Simulation summary

WO3 (space group No. 63) by LDA (remark: doubtful: it includes the strain energy of another functional's geometry) → formation energy per atom -2.28 eV per atom [experiment: WO3 (P21/c): formation enthalpy -842.9 kJ/mol]
ScRuB (space group No. 189) by r2SCAN (remark: doubtful: it includes the strain energy of another functional's geometry) → formation energy per atom -0.57 eV per atom
Ti2MoVSi4 (space group No. 47) by PET-OMAD-S (machine-learned potential) → formation energy per atom -0.46 eV per atom
2H-AuAlO2 (space group No. 194) by AM05 (remark: doubtful: it includes the strain energy of another functional's geometry) → formation energy per atom -1.87 eV per atom
B5NP2As2 (space group No. 160) by r2SCAN → formation energy per atom -0.13 eV per atom
GeHfO4 (space group P63mc) by PBEsol → formation energy per atom -2.44 eV per atom
BaMnF4 (space group Cmc21) by PBE+U → formation energy per atom -3.59 eV per atom
CaZrO2Se (space group No. 123) by MACE-MPA-0 (machine-learned potential) → formation energy per atom -2.52 eV per atom
K3FeAs2O8 (space group No. 15) by PBE+U → formation energy per atom -1.94 eV per atom
AuAlCl4 (space group R-3m) by r2SCAN (remark: doubtful: it includes the strain energy of another functional's geometry) → formation energy per atom -0.60 eV per atom
GeBi2SeTe3 (space group No. 44) by AM05 (remark: doubtful: it includes the strain energy of another functional's geometry) → formation energy per atom -0.08 eV per atom
RhPtCu6 (space group P-6m2) by PET-OMat-S (machine-learned potential) → formation energy per atom -0.04 eV per atom
Hf3S2Se2Te2 (space group C2/m) by r²SCAN+rVV10 (remark: doubtful: it includes the strain energy of another functional's geometry) → formation energy per atom -1.45 eV per atom
Cs2AuInBr6 (space group No. 139) by AM05 (remark: doubtful: it includes the strain energy of another functional's geometry) → formation energy per atom -1.10 eV per atom
Na3CuI4 (space group No. 215) by PW91 → formation energy per atom -1.21 eV per atom
MgInSe2I (space group No. 10) by PBE+D3(BJ) → formation energy per atom -0.66 eV per atom